Computed values

## YNbO₄ (yttrium orthoniobate) (space group P2/c)
mBJ results
theoretical widest DOS gap near the Fermi level EF: 4.202 eV
theoretical occupied-unoccupied gap: 4.202 eV
measured: YNbO4 (C2/c): optical gap = 4.3 eV (luminescence excitation spectrum)

## InGaN2 (space group R-3m), Sc substituting for In, 1 in 7
PBE results
theoretical widest DOS gap near the Fermi level EF: 0.806 eV
theoretical occupied-unoccupied gap: 0.806 eV
measured: In0.5Ga0.5N (alloy, wurtzite, P63mc): band gap = 1.75 eV (film, 295 K, optical absorption)

## ScInSi2O7 (space group C2), Zn substituting for In, 1 in 4
PBEsol results
theoretical widest DOS gap near the Fermi level EF: 3.679 eV
theoretical occupied-unoccupied gap: 0.000 eV

## CuAlSi₂O₆ (space group C2/c), Hg(Al), 1 in 4
AM05 results
remark: doubtful: the moment doesn't fit the electron count, so bands are partly filled on this k-mesh
theoretical widest DOS gap near the Fermi level EF: 2.188 eV
theoretical occupied-unoccupied gap: 0.000 eV

## Cs₂Rb₂Cl₃Br (space group Pmm2), neutral v(Cs) (site 2 of 2), under +0.8% of biaxial strain in the (100) plane ({110} on the underlying tetragonal axes), 32-atom cell
r2SCAN results
theoretical widest DOS gap near the Fermi level EF: 5.312 eV
theoretical occupied-unoccupied gap: 0.000 eV

## 15R-carborundum
r2SCAN results
theoretical widest DOS gap near the Fermi level EF: 2.336 eV
theoretical occupied-unoccupied gap: 2.336 eV
measured: band gap = 3.02 eV (15R, 0 K)

## palmierite-type Sr₃P₂O₈, neutral v(P), 52-atom cell
PBE results
theoretical widest DOS gap near the Fermi level EF: 2.374 eV
theoretical occupied-unoccupied gap: 0.889 eV

## Ga₃PAs₂ (space group Cm), Ge(As) (site 1 of 4), 1 in 8
r2SCAN results
theoretical widest DOS gap near the Fermi level EF: 0.989 eV
theoretical occupied-unoccupied gap: 0.000 eV

## zinc-blende boron monophosphide (space group F4̄3m)
HSE06 results
theoretical widest DOS gap near the Fermi level EF: 1.972 eV
theoretical occupied-unoccupied gap: 1.972 eV
measured: band gap = 2.0 eV (300 K)

## ZnO (space group Imm2), N substituting for O, under -4.5% of biaxial strain in the (110) plane, 12.5% N
HSE06 results
theoretical widest DOS gap near the Fermi level EF: 0.426 eV
theoretical occupied-unoccupied gap: 0.384 eV
maximum site-projected spin moment: 0.458 μ_B
measured: undoped ZnO (phase not stated): band gap = 3.37 eV (direct, bulk, approximate)

## TiSi₂O₆ (space group C2), neutral v(Si), 36-atom cell
PBE+U results
theoretical widest DOS gap near the Fermi level EF: 2.629 eV
theoretical occupied-unoccupied gap: 0.375 eV

## titanium(IV) oxide-II, neutral Liᵢ, 24-atom cell
r2SCAN results
theoretical widest DOS gap near the Fermi level EF: 2.937 eV
theoretical occupied-unoccupied gap: 0.000 eV
measured: TiO2 (Pbcn): optical gap = 3.18 eV (nanostructure, roughly, taken as an indirect gap, at an unstated temperature, by EELS and diffuse reflectance, on a nanocrystalline powder)

## MoWS₂Te₂ (space group P3m1), neutral Te(S) (next to 3 Mo), 24-atom cell
r²SCANh results
theoretical widest DOS gap near the Fermi level EF: 0.919 eV
theoretical occupied-unoccupied gap: 0.919 eV

## InTe (indium(II) telluride) (space group R3m), neutral v(Te) (site 2 of 2), under +1.2% of biaxial strain in the (0001) plane, 28-atom cell
HSEsol results
theoretical widest DOS gap near the Fermi level EF: 0.303 eV
theoretical occupied-unoccupied gap: 0.303 eV
measured: undoped InTe (tetragonal TlSe-type, I4/mcm): band gap = 0.4 eV (77 K, scanning tunnelling spectroscopy)

## Cd₂ZnSeTe₂ (space group P3m1), S(Se), 1 in 4
B3LYP results
theoretical widest DOS gap near the Fermi level EF: 1.558 eV
theoretical occupied-unoccupied gap: 1.558 eV

## WMoSSe3 (space group P3m1)
rev-vdW-DF2 results
theoretical widest DOS gap near the Fermi level EF: 0.814 eV
theoretical occupied-unoccupied gap: 0.814 eV